| formula | space group | system | functional | remark | result | lab value |
|---|---|---|---|---|---|---|
| Ga₂Ge₂O₇ | C2/m, monoclinic | - | LDA | - | mean electron mass 0.27 m_e | - |
| nickel tungstate | P2/c, monoclinic | biaxially strained by -1.5% in the (100) plane | r2SCAN | not the ground state; without LO-TO splitting | top optical phonon 881 cm-1 | unstrained NiWO4 (P2/c): highest zone-centre phonon 887 cm⁻¹ (powder, Raman scattering) |
| HfV₃N₄ | Pmm2, orthorhombic | - | MACE-MPA-0 (machine-learned potential) | - | volume 9 Å³/atom | - |
| Sr₂OS | R3̄m, rhombohedral | - | PBEsol | - | lowest optical phonon at the zone centre (negative if imaginary) 101.9 cm⁻¹; mean lattice thermal conductivity at 300 K 2.974 W/(m K); lattice thermal conductivity across the c axis at 300 K 2.595 W/(m K); lattice thermal conductivity along the c axis at 300 K 3.732 W/(m K); mean lattice thermal conductivity at 300 K with a single isotope of each element 2.979 W/(m K) | - |
| Bi2Se2IBr | Pm | +2.4% uniaxial strain along [001], other dimensions held | LDA | without LO-TO splitting | top optical phonon 177 cm-1 | - |
| Sr2PdPtAg2Ge4 | C222 | - | MACE-MPA-0 (machine-learned potential) | - | transverse speed of sound in a polycrystal 1.797 km/s; elastic Debye temperature 217.1 K | - |
| AuCu₄In₃ | Pmm2, orthorhombic | - | PBEsol | - | energy of formation 0.1 eV/atom | - |
| ordered CaS₀.₅Se₀.₅ | R3̄m, rhombohedral | - | r2SCAN | - | computed smallest direct gap 3.379 eV | - |
| Na2Rh | Fm-3m | - | optPBE-vdW | - | density of states within about 0.2 eV of the Fermi level 2.191 states/eV per atom; mean Fermi velocity 1.017 10⁵ m/s; spin polarisation near the Fermi level -77.91 %; elastic constant C11 19.53 GPa; elastic constant C12 13.46 GPa; elastic constant C44 -1.05 GPa | - |
| SnSi₄Ge₃C₂ | Imm2, orthorhombic | - | HSE06 | - | density of states within about 0.4 eV of the Fermi level 0.102 states/eV per atom; energy of mixing from SnSi4Ge5 and SnSi4C5 in the Imm2 structure 305.1 meV/atom | - |
| LaPtSbO₆ | P312, trigonal | - | PBEsol | doubtful | hole mass (harmonic mean over directions) 2.321 m_e | - |
| TiNiGa | P-62m | +0.5% biaxial strain in the (10-10) plane | r2SCAN | without LO-TO splitting | top optical phonon 272 cm-1 | - |
| Ca₂AuP | Fm3̄m, cubic | - | r2SCAN | without LO-TO splitting | top optical phonon 198 cm-1 | - |
| AlInTe2 | Cm | - | r2SCAN | - | computed band gap 0.0 eV | - |
| LiHfIrPb | F4̄3m, cubic | - | r2SCAN | doubtful | hole mass (harmonic mean over directions) 0.573 m_e | - |
| HfSnPtSe₆ | R3, rhombohedral | - | rVV10 | without LO-TO splitting | top optical phonon 208 cm-1 | - |